DFT results

* GaCuNiSr [R3m, rhombohedral]: r2SCAN (remark: without LO-TO splitting) highest optical phonon frequency at Γ 242 cm^-1
* TiRu2Ge [P4/mmm]: PET-OMAD-S (machine-learned potential) (remark: without LO-TO splitting) highest optical phonon frequency at Γ 263 cm^-1
* ordered Mg0.75Zn0.25Se0.25Te0.75 [Cm, monoclinic], +1.5% (100) biaxial strain, out-of-plane dimension fixed: PET-OMAD-S (machine-learned potential) (remark: without LO-TO splitting) highest optical phonon frequency at Γ 273 cm^-1
* AlB3P2Bi2 [Cmm2, orthorhombic]: PBEsol (remark: without LO-TO splitting) highest optical phonon frequency at Γ 704 cm^-1
* BiSbS3 [Pmn2_1, orthorhombic], cell parameters taken from BiSbSe3: rVV10 (remark: without LO-TO splitting) highest optical phonon frequency at Γ 296 cm^-1
* InAg8Au2Sb [C2/m, monoclinic]: r2SCAN (remark: without LO-TO splitting) highest optical phonon frequency at Γ 153 cm^-1
* AlPt2Sc3 [Immm, orthorhombic], -2% biaxial strain parallel to (001): r2SCAN (remark: without LO-TO splitting) highest optical phonon frequency at Γ 392 cm^-1
* Ga2AgLa [R-3m, rhombohedral]: AM05 (remark: without LO-TO splitting) highest optical phonon frequency at Γ 188 cm^-1
* SrC2-II [C2/c, monoclinic]: PBEsol (remark: without LO-TO splitting) highest optical phonon frequency at Γ 1874 cm^-1 [experiment: SrC2 (I4/mmm): highest zone-centre phonon 1852 cm⁻¹ (Raman)]
* MgB2GeN4 [I-42m, tetragonal], uniaxial strain ∥ [100]: -1.2%: PBEsol (remark: without LO-TO splitting) highest optical phonon frequency at Γ 925 cm^-1
* HgCa2NAs [P4/mmm, tetragonal]: PBEsol (remark: without LO-TO splitting) highest optical phonon frequency at Γ 527 cm^-1
* In6P2AsSb3 [P3m1, trigonal]: PBEsol (remark: without LO-TO splitting) highest optical phonon frequency at Γ 307 cm^-1